Calculated properties

Formula	Symmetry	System	measured	Functional	Remark	Result
(1 0 1)-oriented Al3Ni2Ru surface	#123	8.4 Å film	-	HSE06	-	work function 4.45 eV
SiSbTe3	R-3	sheet, 2 layers	-	vdW-DF2	-	ionization potential 4.90 eV
Nb2NiS4Se2	#12	-	-	r2SCAN+D3(BJ)	-	density of states within about 0.2 eV of the Fermi level 0.180 states/eV per atom
IrCo5	Cm	-	-	PBEsol+DMFT	-	largest lasting moment of a d shell in the paramagnet 0.731 μB; largest instantaneous moment of a d shell 1.617 μB; mass enhancement of the quasiparticles 1.961
(1 0 0)-oriented ordered CdS0.6Se0.4 surface	#71	5.8 Å film	-	r²SCAN	-	density of states within about 0.2 eV of the Fermi level 0.229 states/eV per atom
AlAs3Ga7N5	#156	Pb incorporated on the Ga sublattice (next to 1 N), 1 in 14	-	SOGGA	-	density of states within about 0.4 eV of the Fermi level 0.097 states/eV per atom
(1 1 1)-oriented In3Yb surface	#221	13.2 Å film	-	PBEsol	-	density of states within about 0.2 eV of the Fermi level 1.176 states/eV per atom
RhSnY2	#11	-	-	TM	doubtful: it includes the strain energy of another functional's geometry	energy of formation -0.80 eV per atom
LaRu2Si2Sr	#99	neutral vacant Si site (site 2 of 2), 24-atom cell	-	BEEF-vdW	-	density of states within about 0.4 eV of the Fermi level 0.653 states/eV per atom
AgInSe2	C2/m	-	AgInSe2 (chalcopyrite, I-42d): density 5.81 g/cm³ (X-ray)	PBEsol	-	lattice constant a 6.829 Å; lattice constant b 3.941 Å; lattice constant c 6.838 Å; density 7.285 g/cm³; mean distance to the nearest neighbour 2.787 Å; mean distance from In to its 6 nearest neighbours 2.790 Å
HfNbO6Pb2	#225	-	-	PBEsol	-	density of states within about 0.4 eV of the Fermi level 0.369 states/eV per atom; highest zone-centre vibration of the computed cell 801.1 cm⁻¹
(11-20)-oriented As4CdIn4Se surface	#160	8.6 Å film	-	LDA	doubtful: it includes the strain energy of another functional's geometry	surface energy 0.58 J/m²
BaOsCoO6	P312	neutral Co interstitial, 27-atom cell	-	LDA+U	-	net spin moment of the cell 10 μB; largest spin moment on one atom 2.870 μB
(10-11)-oriented ordered Ga0.4Al0.6 surface	#166	5.0 Å film	-	HISS	-	work function 3.97 eV
zeta-Cu10Sn3	#176	Ga incorporated on the Sn sublattice, 1 in 6	-	PBEsol	doubtful	density of states within about 0.4 eV of the Fermi level 0.227 states/eV per atom
Al13Ba7	#164	Si incorporated on the Al sublattice (6-fold site), 1 in 26	-	optPBE-vdW	doubtful: it includes the strain energy of another functional's geometry	substitution energy 0.05 eV
AsGe2La4	#122	Si incorporated on the As sublattice, 1 in 4	-	HISS	-	density of states within about 0.4 eV of the Fermi level 0.591 states/eV per atom
(10-11)-oriented Au3In3Sn surface	#148	13.1 Å film	-	r²SCAN	-	mean distance to the nearest neighbour 2.766 Å; distance between the film's outermost nuclei 11.81 Å; shortest distance between two atoms 2.730 Å
Ca3HfPd4	#123	Zr incorporated on the Hf sublattice, 1 in 4	-	r²SCAN	-	substitution energy 0.01 eV
α-gallium sesquioxide	-	-	Ga2O3 (C2/m): volume 10.44 Å³/atom (273 K, diffraction)	r2SCAN+rVV10	-	volume 9.6 Å³ per atom
Ga2La5Ru3	#199	neutral antisite Ru on the La sublattice (4-fold site), 40-atom cell, from the pure elements	-	r2SCAN+SOC	doubtful: it includes the strain energy of another functional's geometry	defect formation energy 2.06 eV
NbW4S10	Cm	neutral S vacancy (site 3 of 10), 30-atom cell, from the pure elements	-	PET-OMAD-S (machine-learned potential)	doubtful: it includes the strain energy of another functional's geometry	defect formation energy 3.39 eV
CoIr2	-	film, in (110) orientation,, about 9 Å thick ({100} on the underlying cubic axes), with Fe for the outermost Co	-	HSE06	doubtful	work function 5.11 eV
Ca4Ir	Pm-3m	Fe substituting for Ir, 1 in 8	-	r2SCAN+rVV10	doubtful	net spin moment of the cell 4.391 μB